Simulation summary

r2SCAN+U gives triclinic La5FeRe3O16 (space group P-1, no. 2) a volume of 13 Å³/atom. In the lab, it shows a volume of 12.91 Å³/atom (diffraction). r2SCAN+rVV10 predicts that tetragonal Rb2OsO2Cl4 (space group I4/mmm, no. 139) has a mean Bader charge (Rb) of 0.88 e, a mean Bader charge (Os) of 2.13 e, a mean Bader charge (O) of -0.81 e and a mean Bader charge (Cl) of -0.57 e. r2SCAN+U gives orthorhombic LiMn4O8 (space group P212121, no. 19) an elastic constant (C44) of 81.4 GPa, an elastic constant (C55) of 81.1 GPa and an elastic constant (C66) of 91.3 GPa. DFT (r2SCAN) gives monoclinic MgRh3Ir2 (space group C2/m, no. 12) a states at Fermi level with spin-orbit coupling of 0.94 per eV per atom and a cohesive energy with spin-orbit coupling of 5.20 eV/atom. DFT (r2SCAN) predicts that orthorhombic TiAgIn (space group Cmcm, no. 63) has a resistivity times mean free path along worst axis of 42.2 ×10⁻¹⁶ Ω m². r2SCAN+rVV10 predicts that K6Tl3Cl14 (space group P3) has a volume of 29 Å³/atom. DFT (r2SCAN) gives SrPd(SeO3)2 (space group C2/c) a hole mass (at 26° from [10−1]) of 1.3 m_e and a hole mass (across that direction) of 2.8 m_e. DFT (r2SCAN) gives PaBe13 (space group Fm-3c) a permittivity at 633 nm (ε1) of 7.6 and a permittivity at 633 nm (ε2) of 21. DFT (r2SCAN) predicts that Ca2ScNpN4 (space group P2/m) has a sizes of spin moments (with spin-orbit coupling, Np) of 1.71 μB and a net spin moment (with spin-orbit coupling) of 1.91 μB per formula unit. r2SCAN+rVV10 gives monoclinic Cd3Se2S (space group Cc, no. 9) an electrons per atom (filled shells, Cd 4d) of 10, a band centre from the valence band top (filled shells, Cd 4d) of -7.78 eV, an electrons per atom (filled shells, Se 4p) of 5.2, a band centre from the valence band top (filled shells, Se 4p) of -1.91 eV, an electrons per atom (filled shells, S 3p) of 5.2 and a band centre from the valence band top (filled shells, S 3p) of -2.29 eV. GW (G0W0@r2SCAN) gives orthorhombic diindium trisulfide (In2S3) (space group Cmc21, no. 36) a calculated least direct gap of 2.53 eV, a quasiparticle weight at valence top of 0.76, a quasiparticle weight at conduction bottom of 0.80, a calculated band gap with spin-orbit coupling of 2.41 eV and a calculated least direct gap with spin-orbit coupling of 2.52 eV. In the lab, In2S3 (I41/amd) shows a band gap of 2.1 eV. In the lab, In2S3 (β, I41/amd) shows a smallest direct gap of 2.03 eV (300 K, optical). DFT (r2SCAN) gives Na2ErSbS4 (space group P2/m) an electron mass (along b) of 0.22 m_e, an electron mass (at 2° from a) of 0.47 m_e and an electron mass (at 2° from the normal to the ab plane) of 2.2 m_e. DFT (r2SCAN) gives orthorhombic La5YIn6 (space group Immm, no. 71) a states at the Fermi level of 0.44 per eV per atom. r2SCAN+rVV10 gives monoclinic K2PaNpTe4 (space group P2/m, no. 10) a nearest neighbours (Pa–Te) of 3.14 Å, a nearest neighbours (Np–Te) of 3.17 Å and a nearest neighbours (K–Te) of 3.47 Å. DFT (r2SCAN) gives orthorhombic BaTb2ZnO5 (space group Pnma, no. 62) a bulk modulus of 140 GPa. DFT (r2SCAN) gives monoclinic Sc5HfN6 (space group C2/m, no. 12) a shear modulus of 177 GPa, a Young's modulus of 421 GPa, a Poisson ratio of 0.19, a density of 5.93 g/cm³, a hydrostatic bulk modulus of 225 GPa and a universal anisotropy index of 0.00. r2SCAN+rVV10 gives hexagonal Rb6HgS4 (space group P63mc, no. 186) an energy above hull of 0.0 meV/atom, a cohesive energy of 2.79 eV/atom, a density of 3.83 g/cm³ and a formation energy with spin-orbit coupling of -1.158 eV/atom. Measurements on it find a density of 3.8 g/cm³ (hexagonal). r2SCAN+rVV10 predicts that Rb2Sc2HfS6 (space group C2/m) has a cohesive energy with spin-orbit coupling of 5.17 eV/atom. DFT (r2SCAN) predicts that LaTmO3 (space group Pnma) has a bulk over shear modulus of 2.11, a longitudinal sound speed of 5.63 km/s, a transverse sound speed of 3.04 km/s, a mean sound speed of 3.39 km/s, a Debye temperature of 412 K and a minimum lattice thermal conductivity of 1.1 W/(m K). r2SCAN+U gives tetragonal vanadium trifluoride (VF3) (space group I41/a, no. 88) a site moments (V) of 1.54 μB. DFT (r2SCAN) gives tetragonal Ca3ZrRh4 (space group P4/mmm, no. 123) a states at the Fermi level of 0.38 per eV per atom. DFT (r2SCAN) gives CrMn6SnN2 (space group P4/mmm) a states at the Fermi level per eV per atom of its element (Cr 3d) of 0.39, a states at the Fermi level per eV per atom of its element (Mn 3d) of 0.48, a states at the Fermi level per eV per atom of its element (Sn 5s) of 0.029, a states at the Fermi level per eV per atom of its element (Sn 5p) of 0.19 and a states at the Fermi level per eV per atom of its element (N 2p) of 0.060. DFT (r2SCAN) predicts that orthorhombic Sc6Cu2Al (space group Immm, no. 71) has a mean Bader charge (Sc) of 1.10 e, a mean Bader charge (Cu) of -2.06 e and a mean Bader charge (Al) of -2.46 e. r2SCAN+U+rVV10 gives trigonal ordered K0.5Na0.5FeBr4 (space group P-3, no. 147) a formation energy of -1.1 eV/atom.